Simulation summary

When Al (Fm-3m) is measured, the volume is 16.60 Å³/atom (diffraction). At the EAM (force field) level, hcp Al (space group P63/mmc) shows a V/N of 17.0 Å^3/atom. At the Stillinger-Weber (force field) level, Cd3Hg2Te5 (space group No. 119) shows a V/N of 33.9 Å^3/atom. At the PBEsol level, NbWMo5 (space group No. 42) (uniaxial strain ε = +0.8% along [001]) shows a V/N of 15.7 Å^3/atom. At the PW91 level, CsRb (space group P4/mmm) (+1% biaxial strain in the (100) plane) shows a V/N of 103.9 Å^3/atom. According to PET-OMat-S (machine-learned potential), TaWMo2P4 (space group No. 25) (biaxial ε∥ = +0.8%, (001) plane) has a V/N of 15.0 Å^3/atom. At the PBE level, ZrW4Ti3Si8 (space group No. 6) shows a V/N of 14.9 Å^3/atom. According to rev-vdW-DF2, Ge2SbTe2I3 (space group No. 63) has a V/N of 32.5 Å^3/atom. At the rigid-ion Morse (force field) level, MgZnO2 (space group No. 8) (ordered P3m1 structure) shows a V/N of 11.8 Å^3/atom.